Task: estimate the r2SCAN meta-GGA result for the Ba-Mg-Zn compound BaMg3Zn2 in C2/m.
Answer: reflectivity for light of wavelength 450 nm 66 %, reflectivity for light of wavelength 550 nm 66 %, reflectivity for light of wavelength 633 nm 66 % and reflectivity for light of wavelength 650 nm 66 %

Q: What does r2SCAN meta-GGA give for the calcium rhodium copper germanide Ca2RhCu3Ge4 in P-4m2?
A: The ε′(633 nm) is -11 and the imaginary permittivity ε″ at 633 nm is 11.

Q: What does r2SCAN meta-GGA give for FeAs4 in C2221?
A: The stiffness matrix element C11 is 267 GPa, the stiffness matrix element C12 is 69.1 GPa, the stiffness matrix element C13 is 34.1 GPa, the stiffness matrix element C22 is 219 GPa, the stiffness matrix element C23 is 30.2 GPa and the stiffness matrix element C33 is 250 GPa.

Q: What does r2SCAN meta-GGA give for cinnabar-type HgO?
A: The bandgap (r2SCAN, SOC not included) is 1.58 eV.
In experiments on HgO (Pnma), the band gap is 1.9 eV (powder).

Task: estimate the r2SCAN meta-GGA result for the silver platinum oxide AgPtO3 in R-3.
Answer: imaginary part of the dielectric constant due to interband transitions at 3 eV 5.9 and imaginary part of the dielectric constant due to interband transitions at 5 eV 4.7

Q: What does r2SCAN+rVV10 give for NaLiPu2Br8 in P2/m?
A: The NN Li–Br separation is 2.74 Å, the NN Pu–Br separation is 2.82 Å and the NN Na–Br separation is 2.92 Å.

Q: What does r2SCAN meta-GGA give for the Mn-Pt-Cu compound Mn2Pt5Cu in I4/mmm?
A: The perceptual lightness L* is 81, the CIE a* is 2, the b* coordinate in CIELAB colour space is -1 and the colour coordinate C* (CIELAB) is 2.

Task: estimate the r2SCAN meta-GGA result for the Mn-Rh-Ir-Ga compound MnRhIrGa in F-43m.
Answer: unscreened free-electron (Drude) plasma energy 4.25 eV, lowest bulk plasmon energy 19.91 eV, solar absorptance αs (opaque) 47 %, luminous transmittance T_lum for a 10 nm thin film 22 % and absorptive part ε2 of the interband dielectric function averaged from 800 to 2500 nm 25

Q: What does r2SCAN meta-GGA give for tin-119 Mössbauer spectra of Sc-Ru-Sn compound Sc2Ru3Sn in Cmmm?
A: The tin isomer shift referenced to SnO2 or CaSnO3 is 1.29 mm/s, the quadrupolar splitting for Sn is -0.67 mm/s, the Sn-site Vzz is 7.98 ×10²¹ V/m² and the EFG asymmetry (Sn) is 0.30.

Task: estimate the r2SCAN+rVV10 result for Rb6H2ICl3 in C2/m.
Answer: magnitude of e²qQ/h at the I site 58.2 MHz and I NQR frequency ν_NQR (highest line) 17.2 MHz

Q: What does r2SCAN meta-GGA give for the Sr-Ca-Ag compound Sr2Ca2Ag15 in R-3m?
A: The N_4d(EF) of Sr in states/(eV·Sr atom) is 0.62, the N_3d(EF) of Ca in states/(eV·Ca atom) is 0.49 and the N_4d(EF) of Ag in states/(eV·Ag atom) is 0.043.

Task: estimate the r2SCAN meta-GGA result for K2BO2(OH) in Pnma.
Answer: CBM effective mass 0.55 mₑ

Task: estimate the r2SCAN meta-GGA result for the Cu-Au-Al compound Cu3Au4Al2 in C2/m.
Answer: stiffness matrix element C11 200 GPa, stiffness matrix element C12 143 GPa, stiffness matrix element C13 117 GPa, stiffness matrix element C22 199 GPa, stiffness matrix element C23 121 GPa and stiffness matrix element C33 218 GPa

Task: estimate the r2SCAN+rVV10 shifted to the HSE06 gap result for Cs2RbScBi2 in Ibam.
Answer: calculated absorption edge offset above Eg 0.31 eV, energy at which direct absorption first reaches 10 per micrometre 1.97 eV, α_dir(589 nm) 21 per μm and photovoltaic efficiency limit of a 0.5 μm film from direct optical transitions 23.6 %

Task: estimate the r2SCAN meta-GGA result for the Mn-Pd-Al compound MnPd5Al in P4/mmm.
Answer: average Mn Bader charge 0.97 e, average Pd Bader charge -0.60 e and average Al Bader charge 2.01 e

Q: What does r2SCAN meta-GGA give for Am2O2S in P-3m1?
A: The heat of formation is -2.93 eV atom⁻¹.

Task: estimate the r2SCAN meta-GGA result for Na2YIO6 in P2_1/c.
Answer: out-of-plane (⊥ ab) electron effective mass m* 0.69 mₑ, me* along b 0.75 mₑ and electron effective mass along [100] 0.83 mₑ

Q: What does r2SCAN meta-GGA give for the Mg-Mo-Pt compound MgMoPt6 in P4/mmm (remark: metallic, and in good metals electrons carry most of the heat)?
A: The electronic contribution to the thermal conductivity at 300 K (Wiedemann–Franz law) is 24 W/m-K, the B/G ratio is 2.32, the vl is 4.62 km/s, the shear-wave speed cs is 2.42 km/s, the Debye sound velocity vD is 2.70 km/s, the Debye temperature (ΘD) is 325 K and the κ_min is 0.86 W/m-K.

Task: estimate the r2SCAN+rVV10 result for Na8OI3Br3 in R-3m.
Answer: mean atoms-in-molecules (AIM) basin volume for Na 9.9 Å3, mean atoms-in-molecules (AIM) basin volume for O 24.8 Å3, mean atoms-in-molecules (AIM) basin volume for I 54.3 Å3 and mean atoms-in-molecules (AIM) basin volume for Br 45.2 Å3

Q: What does HSE06 hybrid DFT give for FeUCl6 in C2/m?
A: The calculated band gap is 3.13 eV.

Task: estimate the r2SCAN+rVV10 shifted to the HSE06 gap result for the sodium aluminum iodide NaAlI4 in Pnma.
Answer: long-wavelength refractive index 1.92, ε_inf 3.68, refractive index n (λ = 589 nm) 1.97, long-wavelength Δn 0.011, birefringence value (Δn) at λ = 589 nm 0.011 and Abbe number 24

Q: What does r2SCAN+rVV10 give for BaCaTe2 in Pmmn?
A: The Ba-site Vzz is -3.22 ×10²¹ V/m², the EFG asymmetry (Ba) is 0.77, the magnitude of e²qQ/h at the Ba site is 18.4 MHz, the Ba NQR frequency ν_NQR (highest line) is 10.0 MHz, the Ca-site Vzz is 1.49 ×10²¹ V/m² and the EFG asymmetry (Ca) is 0.28.

Task: estimate the r2SCAN+rVV10 result for the francium potassium plutonium bromide Fr2KPuBr6 in Fm-3m.
Answer: magnetic moment 0.50 μB per atom

Q: What does r2SCAN+rVV10 give for CaNi in R-3m?
A: The ε′(633 nm) is -0.85 and the imaginary permittivity ε″ at 633 nm is 11.

Task: estimate the r2SCAN+rVV10 result for Ag2Sn3Se4 in C2/m.
Answer: B/G ratio 2.06, vl 3.24 km/s, shear-wave speed cs 1.76 km/s, Debye sound velocity vD 1.96 km/s, Debye temperature (ΘD) 200 K and κ_min 0.44 W/m-K

Q: What does r2SCAN with spin–orbit coupling give for ordered Cs0.25Na0.5Li0.25Cl in Cmcm?
A: The r2SCAN band gap with spin-orbit coupling is 5.89 eV.

Task: estimate the r2SCAN meta-GGA result for CoSbP in Pbca.
Answer: me* (DOS) 1.5 mₑ, CB effective density of states at 300 K 4.4e+19 cm⁻³, energy separation between the two lowest conduction bands 0.00 eV, valence-band hole effective mass 0.44 mₑ, hole density-of-states effective mass 1.1 mₑ and hole effective density of states (Nv) at 300 K 3.1e+19 cm⁻³

Task: estimate the r2SCAN meta-GGA result for monoclinic ThC2.
Answer: average Th Bader charge 2.19 e and average C Bader charge -1.09 e

Q: What does r2SCAN meta-GGA give for the Pd-Ag-Zn compound Pd4Ag3Zn in I4/mmm?
A: The perceptual lightness L* is 82, the CIE a* is -1, the b* coordinate in CIELAB colour space is 5 and the colour coordinate C* (CIELAB) is 5.

Q: What does r2SCAN meta-GGA give for the V-Cr-Ga compound V5CrGa2 in I4/mmm?
A: The heat of formation is -0.17 eV atom⁻¹.

Q: What does r2SCAN meta-GGA give for cubic Laves phase HfCr2?
A: The reflectivity for light of wavelength 450 nm is 55 %, the reflectivity for light of wavelength 550 nm is 60 %, the reflectivity for light of wavelength 633 nm is 58 % and the reflectivity for light of wavelength 650 nm is 58 %.

Q: What does r2SCAN meta-GGA give for Au4GaSn5 in Immm?
A: The shear modulus of elasticity is 13.9 GPa, the modulus of elasticity in tension is 39.1 GPa, the Poisson coefficient is 0.40, the density is 9.74 g/cm3, the bulk modulus −V(∂P/∂V) is 66.5 GPa and the universal elastic anisotropy (AU) is 0.88.